Q: What does r²SCAN give for C2CsO2 (space group #12)?
A: The heat of formation is -1.11 eV per atom.

Task: estimate the r²SCAN result for Al5InY6 (space group #71).
Answer: heat of formation -0.46 eV per atom

Q: What does r²SCAN give for AsMnMo (space group #216)?
A: The heat of formation is -0.10 eV per atom.

Q: What does r²SCAN give for Al3CoHf3Pd2 (space group #189)?
A: The heat of formation is -0.66 eV per atom.

Q: What does r²SCAN give for AgCuPd2 (space group #123)?
A: The heat of formation is -0.04 eV per atom.

Q: What does r2SCAN+rVV10 give for GeSr4Te5 (space group #79)?
A: The heat of formation is -1.59 eV per atom.

Q: What does r2SCAN+rVV10 give for EuI8Sn3 (space group #166)?
A: The heat of formation is -0.85 eV per atom.

Task: estimate the r²SCAN result for A15 tantalum.
Answer: heat of formation 0.02 eV per atom

Task: estimate the r²SCAN result for AtCs5Pt2 (space group #140).
Answer: heat of formation -0.48 eV per atom

Q: What does r²SCAN give for LiSr2MnH6 (space group Fm-3m)?
A: The heat of formation is -0.49 eV per atom.

Q: What does r2SCAN+rVV10 give for Cl8Cu2NaZr (space group #2)?
A: The heat of formation is -1.55 eV per atom.

Task: estimate the r2SCAN+rVV10 result for AlBr3·6H2O (space group R-3c).
Answer: heat of formation -1.22 eV per atom

Q: What does r²SCAN give for La2Ag15In2 (space group R-3m)?
A: The heat of formation is -0.13 eV per atom.

Task: estimate the r²SCAN result for AgS3Ta (space group #62).
Answer: heat of formation -0.78 eV per atom

Task: estimate the r²SCAN result for LaTc2Al2B (space group P4/mmm).
Answer: heat of formation -0.50 eV per atom

Task: estimate the r²SCAN result for Ag2Cl6Pd (space group #58).
Answer: heat of formation -0.63 eV per atom

Q: What does r2SCAN+rVV10 give for Br4CdMg (space group #12)?
A: The heat of formation is -1.37 eV per atom.

Q: What does r²SCAN give for B2Fe3Mg (space group #181)?
A: The heat of formation is -0.15 eV per atom.

Q: What does r²SCAN give for Cu2Si4TaTi (space group #99)?
A: The heat of formation is -0.41 eV per atom.

In experiments on C2H4O2N2 (P21/c), the formation enthalpy is -331 kJ/mol (from enthalpy of combustion).
Task: estimate the r2SCAN+rVV10 result for C2H4O2N2 (space group #14).
Answer: heat of formation -0.46 eV per atom

Task: estimate the r²SCAN result for LuCo4B4 (space group P42/nmc).
Answer: heat of formation -0.44 eV per atom

Task: estimate the r²SCAN result for AcRh3Sn2 (space group P6/mmm).
Answer: heat of formation -0.71 eV per atom

Task: estimate the r2SCAN+rVV10 result for (Cl3)(AsF6) (space group P21/c).
Answer: heat of formation -1.56 eV per atom

Q: What does r²SCAN give for Cu2F8Tl (space group #97)?
A: The heat of formation is -1.75 eV per atom.

Q: What does r²SCAN give for Y3MgPd8 (space group R3m)?
A: The heat of formation is -0.76 eV per atom.

Measurements on AgMg (Pm-3m) find a formation enthalpy of -36.9 kJ/mol (273 K, tin solution calorimetry).
Q: What does r²SCAN give for AgMg (space group #62)?
A: The heat of formation is -0.17 eV per atom.

Task: estimate the r²SCAN result for Ga3Mg4Ni (space group #25).
Answer: heat of formation -0.17 eV per atom

Q: What does r2SCAN+rVV10 give for At3CsMg (space group #194)?
A: The heat of formation is -1.23 eV per atom.

Task: estimate the r²SCAN result for Ir2Ti4Zn3 (space group #12).
Answer: heat of formation -0.51 eV per atom

Q: What does r²SCAN give for IO2PbSb (space group #63)?
A: The heat of formation is -1.23 eV per atom.

Task: estimate the r²SCAN result for BrClF8K2 (space group #71).
Answer: heat of formation -1.62 eV per atom

Q: What does r²SCAN give for La2Cu3Ga5 (space group Ibam)?
A: The heat of formation is -0.56 eV per atom.